orthorhombic SbNbO4 (Pna2_1); r²SCAN; lattice parameter a 5.566 Å; b lattice parameter 4.936 Å; c-axis length 11.91 Å; vs expt.: a = 5.557, b = 4.932, c = 11.795 Å (diffraction, on the paper's own axes)
antifluorite K2PtCl6 (Fm-3m), Rb substituting for K, 1 in 8; PBEsol; lattice parameter a 9.733 Å; average distance from the dopant site to its 12 nearest neighbors 3.468 Å; lattice volume change on a per-atom basis 0.677 %
Bi3SbS3Te3, sheet; PBE; lattice parameter a 4.189 Å; b lattice parameter 7.268 Å; thickness t measured between outermost atomic centres 7.204 Å
PbFCl-type CaHBr; PBE+D3(BJ); lattice parameter a 3.824 Å; c-axis length 7.778 Å; D_calc 3.532 g/cm3; mean nearest-neighbour distance 2.532 Å; mean interlayer distance 7.778 Å; vs expt.: a = 3.858, c = 7.911 Å (PbFCl type), density = 3.38 g/cm³ (PbClF type, 298 K)
tetragonal NiCoSi4 (P4/mmm); PBEsol; lattice parameter a 3.768 Å; c-axis length 5.341 Å
monoclinic Sn2HfS6 (C2/m), S-site P (next to 3 Sn), site fraction 1/18; PBE+D3(BJ); lattice parameter a 12.81 Å; b lattice parameter 3.661 Å; c-axis length 8.607 Å; average distance from the dopant site to its 3 nearest neighbors 2.594 Å; lattice volume change on a per-atom basis -2.115 %
cubic AgMoRb2Cl6 (Fm-3m), Cl-site Se, site fraction 1/18; PBEsol; lattice parameter a 10.14 Å; average distance from the dopant site to its 2 nearest neighbors 2.466 Å; lattice volume change on a per-atom basis 0.320 %
hexagonal MoNb2TiN4 (P-6m2), Mo-site Sb, site fraction 1/4; r²SCAN; lattice parameter a 2.924 Å; c-axis length 11.43 Å; average distance from the dopant site to its 6 nearest neighbors 2.282 Å; lattice volume change on a per-atom basis 2.229 %
rhombohedral AlInZnO4 (R3m); PBE; lattice parameter a 3.292 Å; c-axis length 25.92 Å
Sr2LaTaAs4 (C2/m); PBE; lattice parameter a 14.50 Å; b lattice parameter 4.121 Å; c-axis length 7.266 Å; D_calc 6.179 g/cm3; mean nearest-neighbour distance 2.839 Å; lattice parameter β (conventional cell) 100.3 deg
monoclinic ordered Hf0.25Zr0.25Ti0.5S2 (P2/m), Ti-site Sc (site 1 of 2), site fraction 1/4; PBE+D3(BJ); lattice parameter a 6.127 Å; b lattice parameter 3.537 Å; c-axis length 11.11 Å; average distance from the dopant site to its 6 nearest neighbors 2.538 Å; lattice volume change on a per-atom basis 0.723 %
A15 Nb3Ge; r²SCAN; lattice parameter a 5.145 Å; vs expt.: a = 5.144 Å (powder, X-ray diffraction)